Calculated properties

## YSO (space group Cm)
B1WC results
calculated band gap: 3.59 eV

## MgHgZn₈Se₆Te₄ (space group C2)
DFT-HSE06 results
volume: 26.3 Å³ per atom

## ZrVCu₂Ga₄ (space group P4mm)
DFT-HSE06 results
volume: 15.3 Å³ per atom

## CaC₂ (calcium acetylide) (space group P4₂/mnm)
r²SCAN+D3(BJ) results
remark: doubtful: it includes the strain energy of another functional's geometry
energy of formation: -0.15 eV per atom
experiment: CaC2 (C11, I4/mmm): formation enthalpy -59.8 kJ/mol (298 K)

## Ca₂NbO₄ (space group I4/mmm)
BEEF-vdW results
energy of formation: -2.84 eV per atom

## LiBiO₂ (space group P2₁/m)
HSE06+D3 results
volume: 14.3 Å³ per atom
experiment: LiBiO2 (Ibam): volume 14.51 Å³/atom (diffraction)

## VAlO₃ (space group P6₃/mmc)
MACE-MPA-0 (machine-learned potential) results
shear modulus (Hill average): 80.37 GPa
Young's modulus (Hill average): 210.3 GPa
elastic constant C11: 280.6 GPa
elastic constant C12: 164.8 GPa
elastic constant C13: 121.2 GPa
elastic constant C33: 276.8 GPa

## EuPt (space group Cmcm)
optPBE-vdW results
calculated band gap: 0.00 eV